compound & symmetry & system & method & result & experiment \\
\hline
Hf₂VMoN₂ & #38 & - & r²SCAN+rVV10 & volume 13.2 Å³/atom & - \\
CH7N7O4 & Pc & - & r²SCAN+D3(BJ) & calculated smallest direct gap 2.687 eV & - \\
Mg₂SnO₄ & #12 & - & r²SCAN & density 4.805 g/cm³; mean distance to the nearest neighbour 1.971 Å; lattice constant a 10.81 Å; lattice constant b 3.169 Å; lattice constant c 5.133 Å; β of the conventional cell 114.6 ° & Mg2SnO4 (Fd-3m): density = 4.74 g/cm³ \\
CrB-type VB & #63 & -0.75% uniaxial strain along [100] & SCAN+rVV10 & volume 8.9 Å³/atom & unstrained VB (Cmcm): volume = 9.43 Å³/atom (diffraction) \\